Computed values

At the PBE level, fluorite-type cobalt disilicide (Fm-3m) shows an atomic volume of 12.8 A^3/atom. Measurements on it find a volume of 12.87 Å³/atom (diffraction).